Calculated properties

We ran hybrid DFT (HSE06) on MgHgTe2 (space group No. 31) (under 3 GPa) and found that its average volume per atom is 32.3 Å³/atom.
When InGaTeS5 (space group P1) is calculated with DFT (LDA), the average volume per atom is 24.8 Å³/atom.
When Bi2O2S (bismuth oxysulfide) (space group No. 58) is calculated with mBEEF, the average volume per atom is 18.8 Å³/atom.
When CrB4 (Immm) is measured, the volume is 7.45 Å³/atom (diffraction). We ran DFT (PBEsol) on CrB4 (chromium tetraboride) (space group No. 71) and found that its average volume per atom is 7.3 Å³/atom.
We ran optB88-vdW on Pd2In3 (space group No. 164) (ε_[0001] = +1.2%, uniaxial) and found that its average volume per atom is 20.7 Å³/atom.
When La4PAsSb2 (space group No. 10) (ε_[001] = -1%, uniaxial) is calculated with hybrid DFT (HSE06), the average volume per atom is 31.4 Å³/atom.
When Ir2RhAl3 (space group No. 65) is calculated with SCAN+rVV10, the average volume per atom is 12.9 Å³/atom.
We ran DFT (PBEsol) on CuSn2 (space group No. 58) and found that its average volume per atom is 21.7 Å³/atom.
Experiment gives VPt (P4/mmm) a volume of 14.08 Å³/atom (diffraction). We ran LAK on B19 VPt and found that its average volume per atom is 14.4 Å³/atom.
We ran PET-OMat-S (machine-learned potential) on Ti4ZnCoN2 (space group Amm2) (+2.4% biaxial strain in the (010) plane) and found that its average volume per atom is 12.6 Å³/atom.
When VCr2 (space group No. 227) is calculated with DFT (LDA), the average volume per atom is 11.8 Å³/atom.
When TaAu (space group No. 65) is calculated with hybrid DFT (HSE06), the average volume per atom is 17.3 Å³/atom.